Calculations on SnGe7 [P-43m, no. 215] with DFT (r2SCAN) yield a heat of formation of 0.03 eV/atom.
Calculations on YSb3 [P63/mmc, no. 194] (no spin) with DFT (r2SCAN) yield a heat of formation of -0.42 eV/atom.
With DFT (r2SCAN), we obtain for LuPtIn [P-62m, no. 189] a heat of formation of -1.09 eV/atom.
Calculations on KSbP2S6 [P21, no. 4] with DFT (r2SCAN) yield a heat of formation of -0.58 eV/atom.
Measurements on Li2Te (Fm-3m) find a formation enthalpy of -85 kcal/mol (298 K). Calculations on antifluorite Li2Te [Fm-3m] with DFT (r2SCAN) yield a heat of formation of -1.20 eV/atom.
Calculations on Zr2CuSb3 [P-4m2, no. 115] with HSEsol yield a heat of formation of -0.60 eV/atom.
Measurements on YGa2 (P6/mmm) find a formation enthalpy of -204.3 kJ/mol (powder, high-temperature direct synthesis calorimetry). With r²SCAN+rVV10, we obtain for YGa2 [P6/mmm, no. 191] a heat of formation of -0.79 eV/atom.
Experiment gives Co2Te3O8 (C2/c) a formation enthalpy of -1514 kJ/mol (powder, 298.15 K, acid-solution calorimetry in 5 N HCl). With hybrid DFT (HSE06), we obtain for spiroffite-type Co2Te3O8 a heat of formation of -1.18 eV/atom.
Calculations on BaCaSi [Pnma, no. 62] with DFT (r2SCAN) yield a heat of formation of -0.54 eV/atom.
Calculations on Pt3In2 [P63/mmc] with DFT (r2SCAN) yield a heat of formation of -0.58 eV/atom.
With DFT (r2SCAN), we obtain for Ta4ZnB [P4/mcc, no. 124] a heat of formation of -0.35 eV/atom.
With r²SCAN+rVV10, we obtain for RbBiS2 [R-3m] a heat of formation of -0.93 eV/atom.